Relaxed structures from a DFT study of interstitial C in MgO (Fm-3m)

They can include metastable forms and reference structures, such as a clean host or a free molecule. Learned potentials proposed many of the starting structures, and made any amorphous part.

A periodic cell (CMg39O39, charge +1, atomic moments summing to 0.7 μB), relaxed in r2SCAN with forces of up to 0.50 eV/Å left:
79
Lattice="-6.306 4.204 6.306 -6.306 -6.306 4.204 6.306 4.204 6.306" pbc="T T T"
Mg -0.016 -0.003 0.013
O -2.125 -2.17 2.123
Mg -2.173 -0.226 2.122
O -0.057 0.022 2.119
Mg -4.198 -4.227 4.187
O -4.213 -2.126 4.216
Mg -2.119 -2.146 4.241
Mg -4.229 -0.022 4.221
O -2.121 -0.048 4.246
Mg -0.025 -0.012 4.212
O -4.253 2.083 4.245
O -0.017 2.093 4.214
Mg 2.103 2.089 4.238
Mg -2.123 2.088 4.478
Mg -6.112 -4.199 6.324
O -4.167 -4.22 6.321
O -6.274 -2.072 6.327
Mg -4.198 -2.09 6.315
O -2.115 -2.124 6.318
Mg -6.298 0.009 6.313
O -4.212 0.003 6.317
Mg -2.116 -0.04 6.331
O -0.009 -0.017 6.309
O -6.332 2.102 6.337
Mg 0.009 2.089 6.341
O 2.089 2.087 6.322
O -4.215 4.183 6.327
Mg -2.117 4.215 6.343
O -0.023 4.187 6.317
Mg 2.076 4.183 6.32
O 4.181 4.201 6.332
Mg -4.248 2.094 6.351
O -2.115 2.093 6.394
C -8.61 -4.419 6.671
O -8.417 -2.12 8.416
Mg -6.314 -2.115 8.419
O -4.211 -2.118 8.423
Mg -2.118 -2.146 8.396
Mg -8.422 -0.011 8.431
O -6.323 -0.015 8.419
Mg -4.246 -0.02 8.399
O -2.122 -0.028 8.355
Mg 0.012 -0.028 8.394
Mg -6.318 2.077 8.432
O -4.235 2.085 8.429
Mg -2.121 2.107 8.416
O -0.024 2.068 8.419
Mg 2.055 2.051 8.427
O 2.036 4.139 8.421
Mg -4.205 4.174 8.427
O -2.122 4.198 8.418
Mg -0.046 4.155 8.424
Mg -2.134 -0.039 10.277
O -8.423 -0.021 10.517
Mg -6.338 -0.02 10.502
O -4.207 -0.025 10.535
O 0.039 -0.026 10.472
O -6.319 2.08 10.524
Mg -4.215 2.084 10.525
O -2.126 2.139 10.474
Mg -0.012 2.085 10.518
O -4.227 4.194 10.522
Mg -2.119 4.212 10.497
O -0.021 4.197 10.523
O -2.121 6.295 10.529
Mg -0.042 6.293 10.548
O -1.711 0.395 12.098
Mg -4.431 -0.069 12.629
Mg -8.425 -0.016 12.623
O -6.378 -0.021 12.622
O -4.186 2.041 12.622
Mg -6.333 2.094 12.618
Mg -2.097 2.293 12.628
Mg -4.23 4.2 12.613
O -2.116 4.238 12.618
Mg -2.119 6.286 12.616
O -6.326 2.081 14.715
Mg -4.218 2.071 14.723
O -4.207 4.17 14.7
